Computed values

According to LDA, BaHfO2S in P4/mmm (at 3 GPa) has a shear modulus (Hill average) of 84.34 GPa, a Young's modulus (Hill average) of 212.6 GPa, an elastic constant C11 of 323.6 GPa, an elastic constant C12 of 136.8 GPa and an elastic constant C13 of 40.86 GPa.
According to revPBE+D3(BJ), MgAgAuSn in F-43m has a volume of 19 Å³ per atom.
At the rigid-ion Morse (force field) level, ZrGeSi4O12 in C2 (remark: without LO-TO splitting) shows a highest zone-center phonon frequency of 1061 cm⁻¹.
According to PBE, cubic perovskite lead zirconate has a calculated smallest direct gap of 2.465 eV.
According to PBE0@PBE, Pb2SnI6 in P3m1 (+4.5% biaxial strain in the (0001) plane) has a calculated band gap of 3.1 eV.
At the PET-OMAD-S (machine-learned potential) level, Ga2PSb in P-4m2 (lattice fixed to that of Ga2AsSb) shows a shear modulus (Hill average) of 33.35 GPa, a Young's modulus (Hill average) of 80.05 GPa, an elastic constant C11 of 95.61 GPa, an elastic constant C12 of 9.66 GPa, an elastic constant C13 of 28.02 GPa and an elastic constant C33 of 77.88 GPa.
At the PBE+U level, DyGd2Pt in Pnma shows a volume of 28 Å³ per atom.
At the PBEsol level, TiPtSi2 in Pm (+1% [100] uniaxial strain) shows a lattice constant a of 5.648 Å, a lattice constant b of 3.342 Å, a lattice constant c of 12.87 Å, a density of 8.179 g/cm³, a mean distance to the nearest neighbour of 2.492 Å and a shortest distance from Ti to its first shell of neighbours of 2.523 Å.
At the vdW-DF level, PbWSe4 in P2/m shows a volume of 28 Å³ per atom.
At the PBEsol level, InGa3N3As in P3m1 (+1.2% [0001] uniaxial strain) shows a lattice constant a of 3.427 Å, a lattice constant c of 11.76 Å, a density of 6.120 g/cm³, a mean distance to the nearest neighbour of 2.040 Å, a shortest distance from As to its first shell of neighbours of 2.345 Å and a longest distance from As to its first shell of neighbours of 2.524 Å.
Experiment gives unstrained GaP (F-43m) a volume of 20.24 Å³/atom (diffraction). According to PBE+D4, wurtzite gallium phosphide in P63mc (under biaxial strain of -1% in the (0001) plane) has a volume of 20 Å³ per atom.
According to PBE+D3, Al2AsSb in P-4m2 has a hole mass (harmonic mean over directions) of 0.187 m_e, a shear modulus (Hill average) of 35.13 GPa, a Young's modulus (Hill average) of 88.04 GPa, an elastic constant C11 of 112.5 GPa and an elastic constant C12 of 22.23 GPa.
According to PBEsol, ScGe2SbTe5 in P3m1 (under biaxial strain of -3% in the (0001) plane) has a calculated smallest direct gap of 0.398 eV.
At the WC level, FePtNi in Imm2 (lattice fixed to that of FeCoNi) shows a net magnetic moment of 0.9 μB per atom.
According to LDA, ZrSiC2 in P63mc has a hole mass (harmonic mean over directions) of 0.743 m_e.
According to PBE, aluminum hydride in R-3c (P = 4.5 GPa) (remark: without LO-TO splitting) has a highest zone-center phonon frequency of 2006 cm⁻¹.
According to PBE, Na3OI in Pm-3m has a volume of 21 Å³ per atom.
According to HSE06@PBE, ZrSi5N8 in I-4 (+0.8% [100] uniaxial strain) has a calculated band gap of 4.5 eV.
At the SevenNet-l3i5 (machine-learned potential) level, ThCdSe3 in Cmcm shows a formation energy of -1.2 eV per atom.
According to MACE-MPA-0 (machine-learned potential), CsLiTa2O6 in Pmm2 (remark: doubtful: it relaxed to a cell whose proportions differ from the given one's by over 8%) has a lowest optical phonon at the zone centre (negative if imaginary) of 52.75 cm⁻¹.
According to MACE-MPA-0 (machine-learned potential), BaSrHf2O6 in Amm2 has a lowest optical phonon at the zone centre (negative if imaginary) of 54.36 cm⁻¹.
According to LDA, CdSiAsCl in P3m1 (P = 4 GPa) has a density of states within about 0.2 eV of the Fermi level of 0.322 states/eV per atom.
At the PBE level, TaHf5C4Si2 in P-3m1 shows a density of states within about 0.4 eV of the Fermi level of 0.260 states/eV per atom.
According to AM05, Cd2Mg2S3Te in Pmmm (P = 4 GPa) has a volume of 20 Å³ per atom.
At the PBE level, ThCr2Si2-type BaPd2As2 (lattice fixed to that of BaNi2As2) shows a density of states at the Fermi level of 0.866 states/eV per atom.
At the PBEsol level, Hf3ZrO8 in Amm2 (remark: doubtful) shows a hole mass (harmonic mean over directions) of 1.174 m_e.
According to LDA, Li2NaAs in Fm-3m has a formation energy of -0.7 eV per atom.
At the SevenNet-l3i5+D3(BJ) (machine-learned potential) level, ScVCl8 in P2 shows a formation energy of -1.5 eV per atom.
At the LDA level, MgHfBi2 in R-3m shows a volume of 26 Å³ per atom.
Experimentally, CdTe (F-43m) has a shear modulus of 14.2 GPa, a Young's modulus of 36.5 GPa, a Poisson's ratio of 0.4 and a longitudinal speed of sound of 3.08 km/s. According to r²SCAN, zinc-blende CdTe in F-43m has a shear modulus (Hill average) of 14.16 GPa, a Young's modulus (Hill average) of 38.06 GPa, an energy relative to the wurtzite structure of -2.73 meV/atom, a Poisson's ratio (Hill average) of 0.344 and a longitudinal speed of sound in a polycrystal of 3.246 km/s.
According to MACE-MPA-0 (machine-learned potential), TaSbO5 in I4mm has a volume of 19 Å³ per atom.
At the LDA level, Ti5AlI2 in I4/mmm (remark: doubtful: the average over energy may be far from the value at the Fermi level itself, and can even change the other way) shows a density of states within about 0.2 eV of the Fermi level of 1.023 states/eV per atom.